DFT (LDA) predicts that Pt3Ti in I4/mmm has a volume per atom of 14.5 A^3/atom. Experiment gives Pt3Ti (P-3m1) a volume of 14.61 Å³/atom (diffraction).

DFT-PBEsol predicts that Co3InMg2 in Cmmm (at the lattice parameters of Mg2Rh3In) (remark: doubtful; without LO-TO splitting) has a maximum zone-center phonon frequency (no LO-TO splitting) of 282 cm⁻¹.

PET-MAD-S 1.6 (machine-learned potential) predicts that CsF6HgLi in P312 has a volume per atom of 18.6 A^3/atom.

DFT-r2SCAN gives C2NTaTi2 in P3m1 a theoretical density of 8.430 g/cm^3, an average nearest-neighbour interatomic distance of 2.152 Å, an a-axis lattice constant of 3.087 Å, a length of lattice vector c of 7.512 Å and an average of the 6 shortest interatomic distances from the Ta site of 2.185 Å.

optB88-vdW gives Br4CaCl4Sr3 in Cm a volume per atom of 31.3 A^3/atom.

PET-OMat-S (machine-learned potential) predicts that BCCa4Co4Si2 in C2/m has a volume per atom of 17.6 A^3/atom.

DFT-PBEsol predicts that AgPdZr4 in Cmmm (remark: without LO-TO splitting) has a maximum zone-center phonon frequency (no LO-TO splitting) of 218 cm⁻¹.

DFT-PBEsol predicts that BiCa2MgN in P4/mmm has a volume per atom of 20.8 A^3/atom.